Simulation summary

We ran HSE03 on Al6GaO12Y (P1) (on the lattice of YInAl6O12) and found that its calculated E_gap is 4.90 eV.
When BaCd2P2 (P-3m1) is calculated with r²SCAN, the calculated E_gap is 1.10 eV. Measurements on it find a band gap of 1.51 eV (extrapolated with Varshni's formula, for 0 K, by photoluminescence).
When ferrous chloride (FeCl2) (C2/m) (+3% biaxial strain in the (001) plane) is calculated with rev-vdW-DF2 (remark: not the ground state), the calculated E_gap is 0.00 eV.
When a 2D slab of germanium selenide (GeSe) is calculated with HSE06@PBE, the calculated E_gap is 1.25 eV.
We ran SCAN on In3Ga2Al3P8 (Cm) (+1.5% biaxial strain in the (001) plane, other dimensions held) and found that its calculated E_gap is 1.67 eV.
We ran PBE0 on titanium dioxide (TiO2) (P3_221) (+1.6% biaxial strain in the (0001) plane) and found that its calculated E_gap is 5.76 eV. In the lab, unstrained TiO2 (phase not stated) shows a band gap of 3.2 eV (pure).
We ran GGA-PBEsol on Ge2SeTe (R-3m) (remark: doubtful: the gap is so narrow that the bands may be crossed or inverted) and found that its calculated E_gap is 0.09 eV.
When ZrTiS4 (P-4m2) (at 12 GPa) is calculated with r²SCAN, the calculated E_gap is 0.33 eV.
We ran GGA-PBE on zirconium oxysulfide (ZrOS) (P3m1) and found that its calculated E_gap is 1.68 eV.
When antimony pentoxide (Sb2O5) (P2_1/c) (+0.8% biaxial strain in the (100) plane) is calculated with HSE06, the calculated E_gap is 1.82 eV. In the lab, Sb2O5 (phase not stated) shows a band gap of 3.0 eV (anodic passive film on the metal).
We ran GGA-PBEsol on O6PbSrTi2 (Fm-3m) and found that its calculated E_gap is 1.94 eV. In the lab, Pb0.5Sr0.5TiO3 (alloy) shows an optical gap of 3.55 eV (film).
We ran LDA on B5InN6 (P-62m) (at 6 GPa) and found that its calculated E_gap is 1.58 eV.
We ran GW (G0W0 from LDA) on CsCl-type RbI (Pm-3m) and found that its calculated E_gap is 5.23 eV. Experimentally, RbI (rocksalt, Fm-3m) has a band gap of 6.1 eV.
We ran TPSS on Ag2Cu3 (R-3m) and found that its calculated E_gap is 0.00 eV.
We ran rev-vdW-DF2 on Pb2Ga2Te5 (P-3m1) (-2% biaxial strain in the (11-20) plane) and found that its calculated E_gap is 0.00 eV.
We ran SCAN on Mg3W2 (Fmmm) and found that its calculated E_gap is 0.00 eV.
When Co3In2 (P-3m1) is calculated with vdW-DF-cx (remark: not the ground state), the calculated E_gap is 0.00 eV.
When AlCl3 (C2/m) (-2% biaxial strain in the (001) plane) is calculated with HSE06, the calculated E_gap is 6.57 eV.
When HfZrGe2O8 (I-4) (+1.5% biaxial strain in the (001) plane) is calculated with mBJ, the calculated E_gap is 5.37 eV.
When a 2D slab of molybdenum disulfide (MoS2) (+1.6% uniaxial strain in its plane, at right angles to a shortest lattice vector, other dimensions held) is calculated with HSE06@PBE, the calculated E_gap is 2.28 eV.
When tetragonal strontium titanate (I4/mcm) is calculated with GGA-PBEsol, the calculated E_gap is 1.83 eV. When SrTiO3 (I4/mcm) is measured, the band gap is 3.26 eV (perovskite, single crystal, 3 K, optical absorption).
We ran GGA-PBEsol on CHf2N4Nb3 (Cm) (+1.5% shear strain between [001] and [010]) and found that its calculated E_gap is 0.00 eV.
We ran GGA-PBE on F3Fe2O (Cmcm) (-1% biaxial strain in the (001) plane) (remark: not the ground state) and found that its calculated E_gap is 0.00 eV.
We ran HSE06@PBE on aluminum nitride (AlN) (P-6m2) and found that its calculated E_gap is 1.27 eV. In experiments on AlN (wurtzite, P63mc), the band gap is 6.2 eV (300 K, direct).
We ran GGA-PBEsol on CaGeHgSb2 (P-6m2) (-2.4% biaxial strain in the (0001) plane, other dimensions held) and found that its calculated E_gap is 0.00 eV.
When TiCrAlC (P-3m1) (-2% biaxial strain in the (0001) plane) is calculated with r²SCAN, the calculated E_gap is 0.00 eV.
We ran GGA-PBEsol on BeF4KNa (P6_3) and found that its calculated E_gap is 6.24 eV.
When cubic germanium telluride (Fm-3m) is calculated with revTPSS, the calculated E_gap is 0.33 eV. Experimentally, GeTe (distorted rock salt, R3m) has a band gap of 0.6 eV.
When a sheet of Hg3AsSe4I (+0.5% biaxial strain in its plane) is calculated with LDA, the calculated E_gap is 2.15 eV.
We ran r²SCAN on chalcopyrite ZnGeP2 (I-42d) and found that its calculated E_gap is 1.49 eV. Experiment gives it a band gap of 2.0 eV (single crystal, absorption edge and electroreflectance).
We ran optB88-vdW on Hf4CN3 (C2/m) and found that its calculated E_gap is 0.00 eV.
We ran SCAN on Zr2TiMoN4 (I-4m2) (+2% biaxial strain in the (001) plane) and found that its calculated E_gap is 0.00 eV.